{"formula": "beta-germanium(IV) nitride", "sg": "P63/m, #176", "observed": "Ge3N4 (phase not stated): formation enthalpy -15.7 kcal/mol, or -0.0973 eV/atom (298 K)", "xc": "PBE+D3", "remark": "doubtful: it includes the strain energy of another functional's geometry", "formation energy [eV per atom]": -0.11}
{"formula": "Ge2N2O", "sg": "Cmc21", "xc": "DFT (LDA)", "remark": "doubtful: it includes the strain energy of another functional's geometry", "formation energy [eV per atom]": -0.87}
{"formula": "Na2O", "sg": "Fm-3m", "observed": "formation enthalpy -430.6 kJ/mol (C1 type, 298 K)", "xc": "MACE-MPA-0 (machine-learned potential)", "formation energy [eV per atom]": -1.30}
{"formula": "HfZrTiSiO8", "sg": "Imm2, #44", "xc": "DFT-PBE", "remark": "doubtful: it includes the strain energy of another functional's geometry", "formation energy [eV per atom]": -3.00}
{"formula": "Al2CTe", "sg": "R3m, #160", "xc": "DFT (LDA)", "remark": "doubtful: it includes the strain energy of another functional's geometry", "formation energy [eV per atom]": 0.05}
{"formula": "manganese monosulfide", "sg": "Fm-3m, #225", "observed": "MnS (alabandite, Fm-3m): formation enthalpy -49 kcal/mol (298 K)", "xc": "DFT-PBEsol", "remark": "doubtful: it includes the strain energy of another functional's geometry", "formation energy [eV per atom]": -0.53}
{"formula": "CsRb4Ca2As3", "sg": "I4/mmm, #139", "xc": "PET-OMat-S (machine-learned potential)", "formation energy [eV per atom]": -0.53}
{"formula": "SrPd2Ge2", "sg": "I4/mmm, #139", "xc": "DFT-PBE", "remark": "doubtful: it includes the strain energy of another functional's geometry", "formation energy [eV per atom]": -0.69}
{"formula": "AgHgTeI", "sg": "Pmma, #51", "xc": "PET-OMAD-S (machine-learned potential)", "formation energy [eV per atom]": -0.21}
{"formula": "TiWTa2Ge4Si4", "sg": "C222, #21", "xc": "r2SCAN+rVV10", "remark": "doubtful: it includes the strain energy of another functional's geometry", "formation energy [eV per atom]": -0.24}
{"formula": "Y2AlSi2", "sg": "Immm, #71", "xc": "revPBE", "remark": "doubtful: it includes the strain energy of another functional's geometry", "formation energy [eV per atom]": -0.73}
{"formula": "δ′-NbN", "sg": "P63/mmc", "observed": "NbN (phase not stated): formation enthalpy -56.2 kcal/mol (298 K)", "xc": "r2SCAN+rVV10", "formation energy [eV per atom]": -1.39}
{"formula": "AuInSn", "sg": "Amm2", "xc": "SCAN", "remark": "doubtful: it includes the strain energy of another functional's geometry", "formation energy [eV per atom]": -0.28}
{"formula": "ordered ZnS0.75Se0.25", "sg": "Cm, #8", "xc": "PW91", "remark": "doubtful: it includes the strain energy of another functional's geometry", "formation energy [eV per atom]": -0.80}
{"formula": "ZnInAlO4", "sg": "Imma, #74", "xc": "DFT (r2SCAN)", "formation energy [eV per atom]": -2.25}
{"formula": "ordered AlP0.8Sb0.2", "sg": "Imm2, #44", "xc": "DFT-PBEsol", "remark": "doubtful: it includes the strain energy of another functional's geometry", "formation energy [eV per atom]": -0.45}
{"formula": "Na3AlGeSe", "sg": "Ima2, #46", "xc": "PBEsol+D3(BJ)", "remark": "doubtful: it includes the strain energy of another functional's geometry", "formation energy [eV per atom]": -0.49}
{"formula": "rutile hafnium dioxide", "sg": "P42/mnm, #136", "observed": "HfO2 (P21/c): formation enthalpy -1145 kJ/mol (298 K, Barin thermochemical tables)", "xc": "WC", "remark": "doubtful: it includes the strain energy of another functional's geometry", "formation energy [eV per atom]": -3.59}
{"formula": "YScIn2N4", "sg": "Pmm2, #25", "xc": "PET-OMat-S (machine-learned potential)", "formation energy [eV per atom]": -0.78}
{"formula": "Fe2Ni", "sg": "Cmme, #67", "xc": "PET-OMat-S (machine-learned potential)", "formation energy [eV per atom]": 0.01}
{"formula": "Ge2SbGaTe5", "sg": "P3m1, #156", "xc": "DFT-PBE", "remark": "doubtful: it includes the strain energy of another functional's geometry", "formation energy [eV per atom]": -0.11}
{"formula": "HfSiO4", "sg": "I41/amd", "observed": "formation enthalpy -2050 kJ/mol (powder, 298 K, drop solution calorimetry)", "xc": "DFT (r2SCAN)", "formation energy [eV per atom]": -3.45}
{"formula": "ordered Sc0.5In0.5N", "sg": "C2/m, #12", "xc": "r2SCAN+D3(BJ)", "formation energy [eV per atom]": -1.10}
{"formula": "Na3AsSe4", "sg": "P-421c, #114", "xc": "PET-OMAD-S (machine-learned potential)", "formation energy [eV per atom]": -0.67}